DFT results

Formula; Space group; Case; Theory; Remark; Result; expt.
Y2SSe2; C2/m, monoclinic; -; r2SCAN; -; formation energy -2.27 eV atom⁻¹; -
AuCs5AsP; R3m, rhombohedral; -; PBEsol; -; conduction-band effective mass 0.42 m_0; -
potassium bismuth disulfide(10-10); P-3m1, trigonal; 3.5 Å thin film; MS1; doubtful: it includes the strain energy of another functional's geometry; surface energy 0.50 J/m2; -
RbC2N2I3; Pmmn, orthorhombic; Se incorporated on the I sublattice (Se(I)) (1-fold site), 1 of 12 replaced; r2SCAN; -; "total spin moment per cell 1 μ_B; largest on-site spin moment 0.227 μ_B"; -
TaMoSe4; -; sheet; MS0; -; work function 5.57 eV; -
potassium rhodium fluoride KRhF6; R-3, rhombohedral; -; r2SCAN; -; cell volume per atom 14.3 A^3/atom; -
Cs2NH5; Cm, monoclinic; neutral H vacancy defect (Vac(H)) (site 1 of 4), calculated in a cell of 32 atoms; mBJ; -; computed occupied-unoccupied gap 2.425 eV; -
Ba2OHI; C2/m, monoclinic; -; r2SCAN; -; conduction-band effective mass 1.21 m_0; -
MnFeGa2 intermetallic; P4/mmm, tetragonal; neutral Ga-on-Mn antisite (Ga(Mn)), 32-atom supercell, referenced to the pure elements; PET-OMat-S (machine-learned potential); -; defect formation enthalpy ΔHf 1.04 eV; -
Hf2Ga2Al; Fdd2; neutral Al-on-Hf antisite, 30-atom cell, from the pure elements; HSE06; doubtful: it includes the strain energy of another functional's geometry; defect formation enthalpy ΔHf 2.31 eV; -
Ba4Sn2Bi5 intermetallic; P2/m, monoclinic; -; r2SCAN+rVV10+SOC; doubtful: it includes the strain energy of another functional's geometry; formation energy -0.82 eV atom⁻¹; -
Zn2AcPN4; I-42m, tetragonal; neutral P vacancy defect (Vac(P)), calculated in a cell of 32 atoms; HSE06; -; "computed max. energy gap near EF 0.397 eV; computed occupied-unoccupied gap 0.000 eV; total spin moment per cell 5 μ_B; largest on-site spin moment 0.685 μ_B"; -
Mg2Si; Pnma; -; r2SCAN+D4; -; electronic DOS in a window of about ±0.4 eV centered on the Fermi energy 0.162 states/eV per atom; -
alpha-iron disilicide; -; Be incorporated on the Si sublattice (Be(Si)), 1 of 16 replaced; r2SCAN; -; "lattice parameter along the a axis 2.669 Å; c-axis length 5.111 Å; average distance from the dopant site to its 5 nearest neighbors 2.343 Å; per-atom volume change ΔV/V0 -0.783 %"; -
ruthenium iridium oxide RuIrO4; I4_1md, tetragonal; -; r2SCAN; -; "S-wave velocity of the polycrystalline material 3.384 km s⁻¹; ΘD (elastic) 516.4 K"; -
LiBrF4; I-4, tetragonal; S incorporated on the Br sublattice (S(Br)), 12.5% S doping; AM05; -; "total spin moment per cell 1 μ_B; largest on-site spin moment 0.418 μ_B"; -
plutonium(III) bromide; Cmcm, orthorhombic; -; LDA+U; -; largest on-site spin moment 5.098 μ_B; -
SrB2MnO6; R-3, rhombohedral; Se incorporated on the O sublattice (Se(O)), 1 of 24 replaced; HISS; -; "computed max. energy gap near EF 2.608 eV; computed occupied-unoccupied gap 2.608 eV; total spin moment per cell 12 μ_B; largest on-site spin moment 2.982 μ_B"; -
Pb4O2SBr2(010); C2/m, monoclinic; 6.1 Å thin film; HSE06; -; computed band gap Eg 2.26 eV; -
MnNi2Al4 intermetallic; R-3m, rhombohedral; -; HISS; -; "electronic DOS in a window of about ±0.4 eV centered on the Fermi energy 0.198 states/eV per atom; electron spin polarization in an energy window around EF 30.49 %; largest on-site spin moment 3.984 μ_B"; -
zirconium(IV) silicate; I4_1/amd, tetragonal; -; MS-PBEl; -; "computed max. energy gap near EF 5.010 eV; computed occupied-unoccupied gap 5.010 eV"; band gap 7.1 eV (estimate from synchrotron-excited luminescence spectra)
bismuth oxyselenide; I4/mmm, tetragonal; Ru incorporated on the Bi sublattice (Ru(Bi)), 10% Ru doping; HSE06; -; "computed max. energy gap near EF 0.708 eV; computed occupied-unoccupied gap 0.000 eV; total spin moment per cell 1 μ_B; largest on-site spin moment 1.100 μ_B"; -
Ta4CoP; P4/mcc; (101) surface, 3.8 Å film; BEEF-vdW; -; electronic DOS in a window of about ±0.2 eV centered on the Fermi energy 1.027 states/eV per atom; -
tungsten molybdenum rhenium sulfide WMo2ReS8; Cm, monoclinic; two-dimensional structure, 2-layer stack; rev-vdW-DF2; -; work function 4.33 eV; -